According to HSE06, SrCaTi2O6 (P4/mmm) has a computed E_g^dir of 3.380 eV.

At the GW (G₀W₀@PBE) level, MgZnO2 (P3m1) shows a computed E_g^dir of 3.495 eV. Experiment gives MgZnO2 (alloy, P63mc) a band gap of 4.5 eV (film).

At the HSE06@PBE level, a 2D slab of SnSSe (+1.5% uniaxial strain in its plane, at right angles to a shortest lattice vector, other dimensions held) shows a computed E_g^dir of 2.087 eV.

According to HSE06@PBE, rutile hafnium oxide has a computed E_g^dir of 5.912 eV. Experiment gives HfO2 (phase not stated) a smallest direct gap of 5.9 eV.